## HfZn intermetallic in No. 221
r2SCAN results
volume: 17.6 Å³/atom

## titanium nitride (TiN) in No. 221
r2SCAN results
volume: 11.6 Å³/atom
experiment: TiN (Fm-3m): volume = 9.49 Å³/atom (diffraction)

## Fe₃NBr₄ in No. 1
r2SCAN+U+rVV10 results
volume: 22.9 Å³/atom

## Ce2In5Bi in I4/mmm
r2SCAN results
volume: 26.9 Å³/atom

## epsilon-Ti2N in P42/mnm
r2SCAN results
volume: 12.3 Å³/atom
experiment: volume = 12.37 Å³/atom (diffraction)

## ScMn9Si6 in Amm2
r2SCAN results
volume: 13.1 Å³/atom

## BiMgO₂I in No. 99
r2SCAN+rVV10 results
volume: 20.7 Å³/atom

## Zr₂TiSe₂S₄ in No. 164
r2SCAN+rVV10 results
volume: 22.6 Å³/atom

## NaAlVF6 in Imma
r2SCAN results
volume: 14.0 Å³/atom

## rubidium lithium titanium sulfide (RbLi₃TiS₄) in No. 23
r2SCANh results
volume: 22.4 Å³/atom

## Ba2CoNpO6 in Fm-3m
r2SCAN results
volume: 14.4 Å³/atom

## Na3VO4·3H2O in R3
r2SCAN results
volume: 9.3 Å³/atom

## lithium zirconium nitride (Li₂ZrN₂) in No. 166
r2SCAN results
volume: 10.5 Å³/atom

## lanthanum antimonide (LaSb₂) in No. 64
r2SCAN results
volume: 31.2 Å³/atom

## S2Cl2 in Fdd2
r2SCAN+rVV10 results
volume: 28.7 Å³/atom

## Cr3GeN in P4/mbm, no spin
r2SCAN results
volume: 10.9 Å³/atom
experiment: Cr3GeN (P-421m): volume = 11.59 Å³/atom (diffraction)